With HSE06, we obtain for the (100) Rh2Pd surface (I4/mmm, no. 139) (8.1 Å film) a N(E) within ~0.2 eV of E_F of 1.046 states/eV per atom.

With HISS, we obtain for Y6In2C (Fm-3m) a N(E) within ~0.2 eV of E_F of 0.745 states/eV per atom.

With HSE06, we obtain for the (001) Ta4In surface (I4/m, no. 87) (3.5 Å film) (remark: doubtful) a N(E) within ~0.2 eV of E_F of 0.729 states/eV per atom.

Calculations on a (010) slab of Ti4In (about 8 Å thick ({001} on the underlying tetragonal axes), with Tl for the outermost In) with WC yield a N(E) within ~0.2 eV of E_F of 1.408 states/eV per atom, a spin polarization near the Fermi level of 6.95 % and a largest local spin magnetic moment μ_spin of 0.854 μB.

Calculations on RuRhCoAl (P3m1, no. 156) with r2SCAN yield a N(E) within ~0.2 eV of E_F of 0.579 states/eV per atom, an average Fermi velocity of 4.224 10⁵ m/s, a spin polarization near the Fermi level of -18.61 % and a largest local spin magnetic moment μ_spin of 2.130 μB.

Calculations on the (10-10) Mg4IrRh3 surface (R-3m, no. 166) (6.3 Å film) with HSE06 yield a N(E) within ~0.2 eV of E_F of 0.482 states/eV per atom.

With r2SCAN, we obtain for NdCo2P2 (I4/mmm, no. 139) a N(E) within ~0.2 eV of E_F of 0.402 states/eV per atom, a spin polarization near the Fermi level of 12.88 % and a largest local spin magnetic moment μ_spin of 2.744 μB. As measured, NdCo2P2 (I4/mmm) has an ordered moment of 2.78 μB (for Nd, 2 K, neutron powder diffraction).

With vdW-DF3-opt2, we obtain for HfZrNbS6 (P312) a N(E) within ~0.2 eV of E_F of 0.486 states/eV per atom.

With mBEEF, we obtain for the (100) ScAlGe surface (Cmcm, no. 63) (9.8 Å film) a N(E) within ~0.2 eV of E_F of 0.459 states/eV per atom.

Calculations on Ca2Pd2Au3 (C2/m, no. 12) with OFR2 yield a N(E) within ~0.2 eV of E_F of 0.340 states/eV per atom.

With r2SCAN+rVV10, we obtain for Ba2IrNiZn6 (R-3m, no. 166) a N(E) within ~0.2 eV of E_F of 0.298 states/eV per atom.

Calculations on a (100) film of Ag4Al3 (about 11 Å thick ({211} on the underlying cubic axes), with Cu for the outermost Ag) with r2SCAN yield a N(E) within ~0.2 eV of E_F of 0.346 states/eV per atom.

Calculations on IrB2 (Pmmn) with WC yield a N(E) within ~0.2 eV of E_F of 0.271 states/eV per atom.

Calculations on the (100) surface of Mo6Ag (Fmmm) (7.8 Å film) with optPBE-vdW yield a N(E) within ~0.2 eV of E_F of 0.927 states/eV per atom.

With PBEsol, we obtain for the (11-20) YZr3C2S2 surface (P3m1, no. 156) (6.9 Å film) a N(E) within ~0.2 eV of E_F of 0.512 states/eV per atom.

Calculations on the (100) surface of SrMg2PtGe (I4mm) (4.4 Å film) with PBEsol (remark: doubtful) yield a N(E) within ~0.2 eV of E_F of 0.507 states/eV per atom.